Computed values

According to PBE, B3PAsSb [P3m1, No. 156] has a density of 4.907 g/cm³, a mean distance to the nearest neighbour of 2.050 Å, a lattice constant a of 3.460 Å, a lattice constant c of 8.490 Å and a mean distance from the B site to its 4 nearest neighbours of 2.122 Å. According to PW91, CuGeO2 [P4/nmm, No. 129] has a density of states within about 0.2 eV of the Fermi level of 0.300 states/eV per atom. When unstrained AgAl (R-3m) is measured, the volume is 17.18 Å³/atom (diffraction). According to PW91, AgAl [P-6m2] (-1.6% biaxial strain in the (0001) plane) has a volume of 17 Å³/atom. At the PBE+U level, CdGdRbSe3 [Cmcm, No. 63] shows a volume of 32 Å³/atom. At the rev-vdW-DF2 level, GeBiSbS4 [R3m, No. 160] shows a volume of 24 Å³/atom. At the PET-OMat-S (machine-learned potential) level, ordered In0.5Ga0.5 [C2/m, No. 12] shows a volume of 24 Å³/atom. At the PBE level, TiVCo2Si2 [Pmn21] shows a volume of 13 Å³/atom. According to PBEsol, NiW2 [Fm-3m, No. 225] has an energy of formation of 0.8 eV/atom. At the HSEsol level, Sb2TiAlO6 [Pmm2, No. 25] (under 7.5 GPa pressure) shows a theoretical band gap of 0.0 eV. In the lab, KNiAsO4 (R-3) shows a = 4.972, c = 28.526 Å. At the PBE+U level, KNiAsO4 [R-3] shows a lattice constant a of 5.064 Å and a lattice constant c of 28.95 Å. According to vdW-DF, W [Fm-3m] has a density of states within about 0.2 eV of the Fermi level of 1.329 states/eV per atom and a mean Fermi velocity of 4.632 10⁵ m/s. At the r2SCAN level, ordered Sn0.25Si0.75O2 [Immm, No. 71] shows a mean electron mass of 0.36 m_e. At the r2SCAN level, TaNbCo4 [R-3m] (+4.5% biaxial strain in the (0001) plane) shows a density of states within about 0.4 eV of the Fermi level of 1.115 states/eV per atom, a spin polarisation near the Fermi level of -6.12 % and a largest spin moment on one atom of 1.612 μB. At the LAK level, Nb2PbSrO6 [P4/mmm, No. 123] shows a density of states within about 0.2 eV of the Fermi level of 0.321 states/eV per atom. Measurements on KBr (Fm-3m) at ambient pressure find an electron mass of 0.7 m_e (polaron, cyclotron resonance). According to PBE, B1 potassium bromide (under 1 GPa pressure) has a mean electron mass of 0.37 m_e. According to AM05, HCoSe2 [Cmcm, No. 63] (remark: doubtful: it includes the strain energy of another functional's geometry) has an energy of formation of -0.1 eV/atom. Experiment gives unstrained CuLaS2 (P21/c) a volume of 20.86 Å³/atom (diffraction). According to SevenNet-0 (machine-learned potential), CuLaS2 [P21/c, No. 14] (uniaxially strained by +1% along [010]) has a volume of 21 Å³/atom. At the PBE+D3(BJ) level, ordered GaSe0.875S0.125 [P3m1, No. 156] (-1.2% (0001) biaxial strain) shows a lattice constant a of 3.706 Å, a lattice constant c of 31.79 Å, a density of 5.017 g/cm³, a mean distance to the nearest neighbour of 2.440 Å, a shortest distance from Ga to its first shell of neighbours of 2.377 Å and a longest distance from Ga to its first shell of neighbours of 2.459 Å. Experimentally, WS2 (P63/mmc) at ambient pressure has a highest zone-centre phonon of 438.3 cm⁻¹ (powder, 300 K, infrared reflectance). According to LDA, rhombohedral tungsten disulfide (under 1.5 GPa pressure) (remark: without LO-TO splitting) has a top optical phonon of 439 cm-1. According to PBEsol, NbSiC2 [P3m1, No. 156] has a density of states within about 0.4 eV of the Fermi level of 0.367 states/eV per atom. At the PBEsol level, Sc3GaCdZnO8 [R3m, No. 160] (constrained to the ZnCdGaAl3O8 lattice) shows a theoretical band gap of 3.5 eV. As measured, Pb2SO5 (C2/m) has a formation enthalpy of -1157.4 kJ/mol (lanarkite, 298.15 K). According to SCAN, Pb2SO5 [C2/m] has an energy of formation of -1.6 eV/atom. Measurements on unstrained PbS (rocksalt, Fm-3m) find a smallest direct gap of 0.41 eV (300 K, direct). At the PBE level, lead sulfide [Fm-3m, No. 225] (constrained to the PbSe lattice) shows a theoretical smallest direct gap of 0.765 eV. Experimentally, unstrained NiSi2 (Fm-3m) has a volume of 13.17 Å³/atom (diffraction). At the PBE level, nickel disilicide [Fm-3m, No. 225] (-2% (111) biaxial strain) shows a volume of 13 Å³/atom. According to PBE+D3(BJ), germanium carbide [P63/mmc, No. 194] has a lattice constant a of 3.245 Å, a lattice constant c of 6.933 Å, a density of 4.445 g/cm³, a mean distance to the nearest neighbour of 1.874 Å and a shortest distance from Ge to another atom of 1.874 Å. According to PBE, In2Zn2MgO6 [R3m, No. 160] (+1.6% (0001) biaxial strain) has a mean electron mass of 0.17 m_e. At the PET-MAD-S 1.6 (machine-learned potential) level, AlGa3In2Sb6 [P3m1, No. 156] shows an elastic constant C44 of 20.57 GPa, a Poisson's ratio (Hill average) of 0.267, a Vickers hardness (empirical estimate) of 3.858 GPa, a longitudinal speed of sound in a polycrystal of 3.880 km/s, a transverse speed of sound in a polycrystal of 2.187 km/s and an elastic Debye temperature of 230.6 K. According to WC, AlInO3 [R-3, No. 148] has a theoretical band gap of 2.4 eV. Experiment gives TiN (Fm-3m) a formation enthalpy of -80 kcal/mol (298 K). According to PBE, rocksalt titanium nitride [Fm-3m, No. 225] has an energy of formation of -1.8 eV/atom. According to WC, Pd6ScNaO8 [Pm-3, No. 200] (remark: doubtful: it includes the strain energy of another functional's geometry) has an energy of formation of -1.1 eV/atom. According to LDA, Pt2SSe2Te [P3m1] has a volume of 20 Å³/atom. At the PET-MAD-S 1.6 (machine-learned potential) level, BiCu3PAs2 [P-6m2, No. 187] shows an energy of formation of 0.6 eV/atom.